First-principles data

Crystal  Symmetry  System  measured  Theory  Remark  Result
IrPd2NiGe4  Pm  -  -  PBEsol  -  mean density of states in a window of roughly ±0.2 eV centred on E_F 0.281 states/eV per atom
trigonal TiSSe  P-3m1  -1% uniaxial strain along [1-100]  -  PBE+D3(BJ)  -  mean density of states in a window of roughly ±0.2 eV centred on E_F 0.279 states/eV per atom; E(ε) − E(0) 0.862 meV atom⁻¹; tension-positive uniaxial stress -1.241 GPa
CSi3  P3m1  +1.2% uniaxial strain along [0001]  -  GFN1-xTB (tight binding)  -  mean density of states in a window of roughly ±0.2 eV centred on E_F 0.061 states/eV per atom; E(ε) − E(0) 1.836 meV atom⁻¹; tension-positive uniaxial stress 2.931 GPa
ZrCo2  Fd-3m  -  C11 = 233 GPa  r2SCAN  -  mean density of states in a window of roughly ±0.2 eV centred on E_F 1.209 states/eV per atom; isotropic shear modulus μ (Hill approximation) 95.61 GPa; VRH Young's modulus 247.8 GPa; stiffness matrix element C11 308.0 GPa; stiffness matrix element C12 150.0 GPa; stiffness matrix element C44 108.6 GPa
trigonal TiSnS3Te  P3m1  +1% biaxial strain in the (0001) plane  -  LAK  doubtful  mean density of states in a window of roughly ±0.2 eV centred on E_F 0.126 states/eV per atom
1T-tantalum diselenide  -  at 2 GPa  -  LDA (VWN)  -  mean density of states in a window of roughly ±0.2 eV centred on E_F 0.471 states/eV per atom; mean carrier speed at the Fermi energy 5.994 10⁵ m/s
α-manganese(II) sulfide  -  -  C11 = 143 GPa (NaCl structure)  PBE  not the ground state  mean density of states in a window of roughly ±0.2 eV centred on E_F 0.523 states/eV per atom; mean carrier speed at the Fermi energy 5.484 10⁵ m/s; near-E_F spin polarization -5.21 %; isotropic shear modulus μ (Hill approximation) 39.83 GPa; VRH Young's modulus 95.40 GPa; stiffness matrix element C11 108.6 GPa
B2 iron monoaluminide  -  +2% uniaxial strain along [001]  unstrained FeAl (Pm-3m): ordered moment = 0 μB (for Fe)  RPBE  -  mean density of states in a window of roughly ±0.2 eV centred on E_F 1.167 states/eV per atom; mean carrier speed at the Fermi energy 2.858 10⁵ m/s; near-E_F spin polarization -78.63 %; largest atomic spin magnetic moment 0.778 Bohr magnetons; E(ε) − E(0) 2.087 meV atom⁻¹; tension-positive uniaxial stress 2.520 GPa